Compound  Space group  Functional  Result  observed
NaCN2H  Pbcm  r2SCAN meta-GGA  V/N 11.6 A^3/atom  volume = 11.86 Å³/atom (diffraction)
BeO6P2  P1  r²SCAN+rVV10  V/N 13.2 A^3/atom  BeO6P2 (P21/c): volume = 11.51 Å³/atom (diffraction)
Cl6CuNb  P3  r²SCAN+D4  E_compound − E_competing phases 18 meV atom⁻¹  -
Cu2Ge2Sm  I4/mmm  r2SCAN meta-GGA  E_form -0.59 eV per atom  -
GeN2Sr  I-42d  r²SCAN, averaged at 300 K  ⟨m_h*⟩ 1.45 m0  -
Mo2OsV2  R-3m  DFT (PBEsol)  phonon-limited electrical resistivity at 300 K in the lowest-resistivity direction 8.64 μΩ-cm; resistivity anisotropy ρ_max/ρ_min 1.31; ρ(300 K) for 8 nm × 8 nm wire 14.5 μΩ-cm  -
Lu2Fe2Ga  Immm  r2SCAN meta-GGA  V/N 18.3 A^3/atom  -
CsLuO2  C2/c  r2SCAN meta-GGA  V/N 25.5 A^3/atom  -